First-principles data

Fe$_{2}$As (P4/nmm, #129), (100) facet, 3.6 Å film; DFT-PBEsol; work function 4.56 eV
Ga$_{3}$P$_{2}$As (Cm, #8); PBE0@PBE; calculated band gap 2.70 eV
graphite (C) (P6$_{3}$/mmc, #194), nanosheet, 2 layers; DFT (LDA) (remark: doubtful); work function 4.52 eV; vs experimental value: C (graphene monolayer, P63/mmc): work function = 4.63 eV (monolayer, ultraviolet photoelectron spectroscopy)
HfTiO$_{4}$ (P2$_{1}$/m, #11), nitrogen atom occupying an oxygen lattice site (site 1 of 4), 1 in 16; DFT-HSE06 (remark: doubtful); calculated widest gap near the Fermi level 2.413 eV; vs experimental value: HfTiO4 (orthorhombic, Pbcn): optical gap = 3.42 eV (film, as deposited, indirect allowed transition, XPS Hf:Ti 0.48:0.52, optical absorption)
Y$_{2}$OTe$_{2}$ (P$\bar{6}$m2, #187), (11$\bar{2}$0) facet, 8.0 Å film; HSE06@PBE; electron affinity 2.90 eV
CoAl5 (P2/m), (001) surface, 6.5 Å film; DFT-PBE; density of states within about 0.2 eV of the Fermi level 0.594 states/eV per atom
rutile VO$_{2}$, (100) facet, 6.8 Å film; DFT-PBEsol; work function 5.69 eV; vs experimental value: VO2 (P21/c): work function = 4.81 eV
Sb2SeTe2 (R3m), sheet, 1 layer; DFT (LDA) (remark: doubtful); electron affinity 4.74 eV
vacancy-ordered double perovskite Rb$_{2}$WCl$_{6}$, neutral chlorine vacancy, 36-atom cell; vdW-DF-cx (remark: doubtful: the average over energy may be far from the value at the Fermi level itself, and can even change the other way); density of states within about 0.4 eV of the Fermi level 0.834 states/eV per atom
Al$_{4}$PAs$_{3}$ (Amm2, #38); SevenNet-l3i5 (machine-learned potential); transverse speed of sound in a polycrystal 3.141 km/s; elastic Debye temperature 368.9 K
ZrTi3N4 (C2/m), (010) surface, 6.1 Å film; DFT-PBE; work function 2.78 eV
NiH, slab model of the (001) surface, about 7 Å thick, with Co for the outermost Ni; DFT-PBE; density of states within about 0.2 eV of the Fermi level 0.863 states/eV per atom; spin polarisation near the Fermi level -66.04 %; largest spin moment on one atom 1.389 μB